* trigonal TiCdSeO$_{6}$ (P-31c): OFR2 hole mass (harmonic mean over directions) 1.580 m_e
* orthorhombic NiCoTa$_{4}$ (Cccm): HSE06 hybrid DFT (remark: doubtful: it includes the strain energy of another functional's geometry) energy relative to the Cmme order -4.898 meV/atom
* orthorhombic Ni$_{3}$PdFe$_{3}$Co (Imm2): PBEsol+DMFT largest lasting moment of a d shell in the paramagnet 2.440 μB, largest instantaneous moment of a d shell 2.695 μB
* FeCoPt (P63/mmc), at 1.5 GPa: DFT-LDA magnetic moment 1.6 μB per atom
* tetragonal ZnSn$_{2}$S$_{3}$ (I4/mmm): HSE06 hybrid DFT (remark: doubtful) calculated smallest direct gap 1.319 eV
* cubic CdBaNaSb (P-43m): r²SCANh+SOC (remark: doubtful: it includes the strain energy of another functional's geometry) energy relative to the F-43m order 54.50 meV/atom
* Co4Ga (I4/m), spins ferromagnetic: GGA-PBEsol formation energy -0.1 eV per atom
* monoclinic Mo$_{2}$Y$_{2}$C$_{3}$ (C2/m): BEEF-vdW density of states within about 0.2 eV of the Fermi level 0.318 states/eV per atom
* rhombohedral Co$_{3}$NiGe$_{3}$Si (R3), -2.4% biaxial strain in the (10-10) plane, other dimensions held: PET-MAD-S 1.6 (machine-learned potential) energy relative to the unstrained cell 16.96 meV/atom, mean in-plane stress, positive in tension -10.54 GPa
* orthorhombic CuIr$_{6}$Ti$_{5}$ (Immm): MACE-MPA-0 (machine-learned potential) shear modulus (Hill average) 85.92 GPa, Young's modulus (Hill average) 229.3 GPa, Poisson's ratio (Hill average) 0.335, longitudinal speed of sound in a polycrystal 5.021 km/s, transverse speed of sound in a polycrystal 2.503 km/s, elastic Debye temperature 341.4 K
* hcp Co (P6$_{3}$/mmc), -2.4% uniaxial strain along [1-100]: HISS density of states within about 0.2 eV of the Fermi level 0.474 states/eV per atom, spin polarisation near the Fermi level -58.75 %, largest spin moment on one atom 2.100 μB; vs measured: unstrained Co (P63/mmc): ordered moment 1.71 μB (powder, for Co)
* NbMo2Ni (R-3m): GGA-PBEsol formation energy 0.3 eV per atom
* tetragonal Pb$_{2}$NiCoZr$_{2}$ (P-4m2): GGA-PBEsol magnetic moment 0.1 μB per atom
* Cu3AlGa2Te6 (Cm), Cm order with 33% unlike pairs: PET-MAD-S 1.6 (machine-learned potential) formation energy -0.3 eV per atom
* orthorhombic Cu$_{5}$V (Cmmm): OFR2 magnetic moment 0.4 μB per atom
* monoclinic ZnSnPb$_{2}$S$_{4}$ (Pm): WC (remark: doubtful: it includes the strain energy of another functional's geometry) formation energy -0.5 eV per atom